Computed values

V4GaSnC2 (P-6m2)
functional: HSE06
remark: without LO-TO splitting
ω_max(Γ): 684 cm^-1

ZrCdAg2 (I-4m2, tetragonal)
functional: PBEsol
remark: without LO-TO splitting
ω_max(Γ): 186 cm^-1

PdInSb (Fmmm, orthorhombic)
functional: PBEsol
remark: without LO-TO splitting
ω_max(Γ): 179 cm^-1

Li2H4O2BrI (Pmm2, orthorhombic)
functional: SevenNet-0+D3(BJ) (machine-learned potential)
remark: without LO-TO splitting
ω_max(Γ): 3404 cm^-1

LiFeHf2O6 (R3), on the lattice of LiFeTi2O6
functional: r2SCAN
remark: without LO-TO splitting
ω_max(Γ): 788 cm^-1

YFe2GeSi (I4mm, tetragonal), (001) in-plane biaxial strain of +1.5%, no out-of-plane cell relaxation
functional: HSE06
remark: doubtful: the cells may be in different spin or electronic states, so their differences needn't come from the stated change; without LO-TO splitting
ω_max(Γ): 410 cm^-1

HfNbCGa (P63mc, hexagonal)
functional: PBEsol
remark: without LO-TO splitting
ω_max(Γ): 635 cm^-1

CaPN (P21/m)
functional: PBEsol
remark: without LO-TO splitting
ω_max(Γ): 952 cm^-1

IrPd2Al4 (Cmmm)
functional: PET-OMat-S (machine-learned potential)
remark: without LO-TO splitting
ω_max(Γ): 343 cm^-1

rock-salt ZnO (Fm-3m), -1.5% uniaxial strain along [111]
functional: r2SCAN
remark: without LO-TO splitting
ω_max(Γ): 248 cm^-1
observed: ZnO (P63mc): highest zone-centre phonon = 552 cm⁻¹ (the silent B1 mode, at 10 K, by inelastic neutron scattering, on a single crystal)

Cs3RbAuI2Cl (Pm, monoclinic)
functional: r2SCAN+D4
remark: without LO-TO splitting
ω_max(Γ): 109 cm^-1

Rb2CaMgF6 (Fm-3m, cubic), at 3 GPa
functional: HISS
remark: without LO-TO splitting
ω_max(Γ): 510 cm^-1

BeGa2SiN4 (I-42m, tetragonal)
functional: SevenNet-0 (machine-learned potential)
remark: without LO-TO splitting
ω_max(Γ): 773 cm^-1

AgCu2 (P63/mmc, hexagonal)
functional: PBEsol
remark: without LO-TO splitting
ω_max(Γ): 233 cm^-1

Li2PtS2 (Cmc21, orthorhombic)
functional: r2SCAN
remark: without LO-TO splitting
ω_max(Γ): 358 cm^-1

ZrBiSe (Immm, orthorhombic)
functional: PBEsol
remark: without LO-TO splitting
ω_max(Γ): 222 cm^-1

Li3InAl2Te6 (I-4, tetragonal)
functional: PET-MAD-S 1.6 (machine-learned potential)
remark: without LO-TO splitting
ω_max(Γ): 347 cm^-1

RuSn (Pm-3m)
functional: HSE06
remark: without LO-TO splitting
ω_max(Γ): 163 cm^-1

YRhNiB2C (I-4m2, tetragonal)
functional: PBEsol
remark: without LO-TO splitting
ω_max(Γ): 1264 cm^-1

Sc2ZrIn (P4/mmm, tetragonal), (001) plane strained biaxially by -2%
functional: PET-OMAD-S (machine-learned potential)
remark: doubtful: it relaxed to a cell whose proportions differ from the given one's by over 8%; without LO-TO splitting
ω_max(Γ): 176 cm^-1

BaCuZnSn (R3m)
functional: HSE06
remark: without LO-TO splitting
ω_max(Γ): 169 cm^-1

MgRuGa (Pmmm, orthorhombic), (100) plane strained biaxially by +2.4%
functional: HISS
remark: without LO-TO splitting
ω_max(Γ): 287 cm^-1

SnS2 (Fd-3m, cubic), strained +3.6% in shear between [001] and [110]
functional: PBEsol
remark: without LO-TO splitting
ω_max(Γ): 321 cm^-1
observed: unstrained SnS2 (P-3m1): highest zone-centre phonon = 339 cm⁻¹ (single crystal, room-temperature far-infrared reflectivity)

2H-NbSe2 (P63/mmc)
functional: r2SCAN+D3(BJ)
remark: without LO-TO splitting
ω_max(Γ): 301 cm^-1